compound	symmetry	case	experiment	theory	remark	result
CoPd5Ni6	Pmm2	-	-	EAM (force field)	-	min. optical phonon freq. at Γ (imag. as negative) 40.01 1/cm
tetragonal ordered GaP₀.₈₇₅Sb₀.₁₂₅	I-42m	-	-	DFT (PBEsol)	-	hole effective mass (harmonic mean over directions) 0.194 mₑ
orthorhombic Ru₃Cu	Pmm2	-	-	DFT (PBEsol)	without LO-TO splitting	highest optical phonon frequency at Γ 257 1/cm
cubic Na₂O	Fd-3m	(111) biaxial strain, ε = -2%	unstrained Na2O (Fm-3m): volume = 14.25 Å³/atom (diffraction)	DFT-LDA	-	volume 38.4 Å3/atom
monoclinic ordered BaSi₀.₂₅Ge₀.₇₅	Cm	-	-	DFT (PBEsol)	-	volume 31.2 Å3/atom
monoclinic V₁₀Ru	C2/m	-	-	hybrid DFT (HSE06)	-	volume 13.0 Å3/atom
Co4PtSi5	P4/m	-	-	SOGGA	-	calculated energy band gap 0.00 eV
FeIr2Co	Pmmn	+2% biaxial strain in the (001) plane	-	DFT (PBEsol)	-	a-axis length 4.240 Å; lattice parameter b 5.417 Å; lattice parameter c 4.369 Å; crystallographic density Dx 16.52 g/cc; mean distance to the closest neighbouring atom 2.534 Å; shortest Fe nearest-neighbour distance 2.534 Å
tetragonal Zr₈W	I4/mmm	(001) biaxial strain, ε = -1%	-	DFT (r2SCAN)	-	volume 22.1 Å3/atom
LiBa2O6I	Fm-3m	-	-	hybrid DFT (HSE06)	-	calculated Eg (direct) 4.420 eV
tellurite (TeO₂)	-	-	-	r2SCAN+D3(BJ)	-	electron effective mass m* 0.52 mₑ
tetragonal SrPO₃	I4/mmm	-	-	DFT (r2SCAN)	-	onset energy of strong light absorption (abs. coeff. 10/μm) 2.663 eV; reflectivity R(λ = 589 nm) 20.62 %; refractive index n (λ = 589 nm) 2.664; imaginary part of the refractive index at 589 nm 0.000; refractive index n (λ = 193 nm) 1.976; imaginary part of the refractive index at 193 nm 0.324
monoclinic K₂N₂Cl	C2/m	ε_[100] = +2.25%, uniaxial	-	DFT (PBEsol)	-	DOS within ~0.2 eV of EF 0.544 states/eV per atom; energy relative to the unstrained structure 0.705 meV/atom; axial stress under uniaxial loading (tensile positive) 0.455 GPa
orthorhombic Zr₃Ni₄Si₃Ge	Imm2	(001) biaxial strain, ε = -1%	-	DFT (PBEsol)	-	DOS within ~0.4 eV of EF 0.404 states/eV per atom; energy relative to the unstrained structure 3.373 meV/atom; mean biaxial stress (tension positive) -3.758 GPa
monoclinic ordered Y₂HfAs₂.₅P₀.₅	Cm	ε_[010] = +1.2%, uniaxial	-	BEEF-vdW	-	calculated energy band gap 0.00 eV
tetragonal Zr₈Au₂GaPd	P422	-	-	PET-OMat-S (machine-learned potential)	without LO-TO splitting	highest optical phonon frequency at Γ 229 1/cm
orthorhombic C₂H₃As	Cmc2₁	-	-	vdW-DF3-opt1	-	calculated energy band gap 2.54 eV
tetragonal LaOBr	P4/nmm	-	-	rev-vdW-DF2	-	electron effective mass m* 0.78 mₑ
monoclinic BiSe₂	C2/m	ε_[010] = -2.4%, uniaxial	-	HSE06+D3	-	longest Bi–neighbour distance in the first coordination sphere 2.977 Å; average transverse strain 0.539 %
NaZnF3	R3c	-	NaZnF3 (Pnma): volume = 11.72 Å³/atom (293 K, diffraction)	B3PW91	-	volume 12.4 Å3/atom
cubic MoPd	Pm-3m	-	-	DFT (r2SCAN)	-	DOS within ~0.2 eV of EF 1.635 states/eV per atom; ⟨vF⟩ 3.529 10⁵ m/s; relative total energy (Pmma phase taken as zero) 528.7 meV/atom
tetragonal Ag₄WO₅	I4/m	(001) biaxial strain, ε = +2%	-	hybrid DFT (HSE06)	-	calculated Eg (direct) 0.997 eV
monoclinic Mo₅Cu	C2/m	-	-	hybrid DFT (HSE06)	-	formation enthalpy 0.39 eV/atom
tetragonal Mn₆GaGe	P4/mmm	-	-	HSEsol	-	calculated energy band gap 0.00 eV
Ag2ReCl6	Fm-3m	-	-	WC	-	net spin moment 0.33 μ_B/atom
trigonal Hf₃Zr₂TaN₆	P3m1	-	-	PET-OMAD-S (machine-learned potential)	-	compression modulus 252 GPa
tetragonal PbSn₄S₂Te₃	I4/mmm	-	-	DFT (PBEsol)	-	formation enthalpy -0.31 eV/atom
Co3PtAl4	Im-3m	-	-	MS-B86bl	-	net spin moment 0.23 μ_B/atom
Fe3Pb4	C2/m	-	-	DFT (r2SCAN)	-	net spin moment 0.00 μ_B/atom
cubic Ru₆CoAg	Pm-3	-	-	DFT (PBEsol)	-	formation enthalpy 0.59 eV/atom
rhombohedral AgAu₃Bi₄O₈	R-3m	-	-	TASK	-	hole effective mass (harmonic mean over directions) 1.041 mₑ
In4Al3Sb2As5	R3m	-	-	PET-MAD-S 1.6 (machine-learned potential)	-	polycrystalline shear modulus in the Voigt-Reuss-Hill approximation 26.84 GPa; isotropic Young's modulus in the Voigt–Reuss–Hill (VRH) scheme 69.46 GPa; C11 95.27 GPa; C12 38.36 GPa; C13 32.59 GPa; C33 108.5 GPa